{"compound": "antifluorite Mg2C", "method": "r2SCAN+D4", "cell volume per atom [Å^3/atom]": 13}
{"compound": "Hf2Zr2N3", "space_group": "I4/mmm", "method": "GGA-PBEsol", "cell volume per atom [Å^3/atom]": 13}
{"compound": "Li4Ag4Se3S", "space_group": "Cm", "method": "r2SCAN meta-GGA", "cell volume per atom [Å^3/atom]": 20}
{"compound": "cubic spinel ZnIn2O4", "method": "vdW-DF", "cell volume per atom [Å^3/atom]": 14}
{"compound": "NaCdAs", "space_group": "P-6m2", "method": "PET-MAD-S 1.6 (machine-learned potential)", "cell volume per atom [Å^3/atom]": 26, "measured": "NaCdAs (Pnma): volume = 22.71 Å³/atom (diffraction)"}
{"compound": "Cs3RbAu2P2", "space_group": "Pm", "system": "-3% biaxial strain parallel to (001)", "method": "GGA-PBEsol", "cell volume per atom [Å^3/atom]": 32}
{"compound": "LaLu2Cu", "space_group": "P4mm", "method": "optPBE-vdW", "cell volume per atom [Å^3/atom]": 27}
{"compound": "TbFe2B2", "space_group": "I4/mmm", "method": "GGA-PBEsol", "cell volume per atom [Å^3/atom]": 12}
{"compound": "SiSn", "space_group": "P-6m2", "system": "+2% biaxial strain parallel to (0001)", "method": "GGA-PBEsol", "cell volume per atom [Å^3/atom]": 28}
{"compound": "MnP-type NiGe", "method": "GGA-PBEsol", "cell volume per atom [Å^3/atom]": 13, "measured": "volume = 13.40 Å³/atom (diffraction)"}
{"compound": "Cd2Hg2ZnS5", "space_group": "Cm", "method": "DFT-LDA", "cell volume per atom [Å^3/atom]": 23}
{"compound": "rutile GeO2", "space_group": "P42/mnm", "system": "-1.5% biaxial strain parallel to (110)", "method": "rigid-ion Morse (force field)", "cell volume per atom [Å^3/atom]": 9, "measured": "unstrained GeO2 (P42/mnm): volume = 9.21 Å³/atom (diffraction)"}
{"compound": "V3Mo5", "space_group": "Im-3m", "method": "mBEEF", "cell volume per atom [Å^3/atom]": 14}
{"compound": "alpha-CO", "system": "at 1 GPa", "method": "rVV10", "cell volume per atom [Å^3/atom]": 17}
{"compound": "Mo2WSi6", "space_group": "C222", "method": "r2SCAN meta-GGA", "cell volume per atom [Å^3/atom]": 13}
{"compound": "Bi2O2Se", "space_group": "I4/mmm", "system": "+3% biaxial strain parallel to (110)", "method": "PBEsol+D3", "cell volume per atom [Å^3/atom]": 19, "measured": "unstrained Bi2O2Se (I4/mmm): volume = 18.49 Å³/atom (diffraction)"}
{"compound": "TiO2-II", "system": "-0.5% biaxial strain parallel to (001)", "method": "DFT-LDA", "cell volume per atom [Å^3/atom]": 10, "measured": "unstrained TiO2 (P42/mnm): volume = 10.38 Å³/atom (diffraction)"}
{"compound": "HfZrTa2Si2", "space_group": "Fmm2", "method": "vdW-DF3-opt2", "cell volume per atom [Å^3/atom]": 17}
{"compound": "Ti2AlC", "space_group": "R-3m", "system": "-1% biaxial strain parallel to (11-20)", "method": "GGA-PBEsol", "cell volume per atom [Å^3/atom]": 13}
{"compound": "AuBe5-type ZrCu5", "method": "r2SCAN meta-GGA", "cell volume per atom [Å^3/atom]": 13}
{"compound": "InGaN2", "space_group": "R3m", "system": "at 8 GPa", "method": "PET-OMAD-S (machine-learned potential)", "cell volume per atom [Å^3/atom]": 13}
{"compound": "BaSn2O3", "space_group": "Imma", "method": "GGA-PBEsol", "cell volume per atom [Å^3/atom]": 21}
{"compound": "BaPd2Sn2", "space_group": "C2/m", "method": "r2SCAN meta-GGA", "cell volume per atom [Å^3/atom]": 25}
{"compound": "AgTeO", "space_group": "P1", "system": "-1% biaxial strain parallel to (001)", "method": "r2SCAN meta-GGA", "cell volume per atom [Å^3/atom]": 20}
{"compound": "SnPb3Ge4", "space_group": "P3m1", "method": "DFT-LDA", "cell volume per atom [Å^3/atom]": 30}
{"compound": "CdZnSnSe4", "space_group": "I-4", "method": "GGA-PBEsol", "cell volume per atom [Å^3/atom]": 26}
{"compound": "Al3GaSe8", "space_group": "P1", "method": "rVV10", "cell volume per atom [Å^3/atom]": 27}
{"compound": "MgZn2Se2Te", "space_group": "P3m1", "method": "r2SCAN meta-GGA", "cell volume per atom [Å^3/atom]": 26}
{"compound": "TiGeO4", "space_group": "I-4m2", "method": "r2SCAN meta-GGA", "cell volume per atom [Å^3/atom]": 11}
{"compound": "CV2", "space_group": "P-3m1", "method": "HSE06 hybrid DFT", "cell volume per atom [Å^3/atom]": 10, "measured": "CV2 (Pbcn): volume = 10.99 Å³/atom (diffraction)"}
{"compound": "La2ZnPtO6", "space_group": "R-3", "method": "r2SCAN meta-GGA", "cell volume per atom [Å^3/atom]": 13}
{"compound": "CuScS2", "space_group": "I-42d", "method": "r2SCAN meta-GGA", "cell volume per atom [Å^3/atom]": 21, "measured": "CuScS2 (P3m1): volume = 18.40 Å³/atom (diffraction)"}